DFT results

formula  space group  system  functional  remark  result  experimental value
Co3NiSi8  No. 47  Ga_Si defect (next to 4 Co), 1 in 16  DFT-LDA  doubtful: it includes the strain energy of another functional's geometry  substitution energy E_sub 0.70 eV  -
O4TaTi(110) slab  No. 109  9.5 Å film  r2SCAN meta-GGA  -  EA 4.31 eV  -
CoMoSi(110) slab  No. 216  7.8 Å film  r2SCAN meta-GGA  -  largest single-site spin moment (m_max) 0.000 μ_B  -
SnGeSeTe  R3m  (11-20) surface, 8.4 Å film  HSE06@PBE  -  EA 3.83 eV  -
AlAs4GaIn2  No. 8  -  PET-OMAD-S (machine-learned potential)  -  volume 25.4 Å3/atom  -
ordered AlP0.5As0.5  No. 160  -  vdW-DF-cx  -  electron effective mass m* 0.32 mₑ  -
Na3SbS4  I-43m  -  r2SCAN meta-GGA  -  average high-frequency dielectric constant 4.367; n_avg (long-wavelength limit, mean over directions) 2.090; birefringence (ne − no) 0.000  -
vulcanite (CuTe)  Pmmn  -  MACE-MPA-0 (machine-learned potential)  doubtful: it includes the strain energy of another functional's geometry  ΔHf -0.06 eV atom⁻¹  formation enthalpy -23.19 kJ/mol (powder, 298 K, high-speed emf)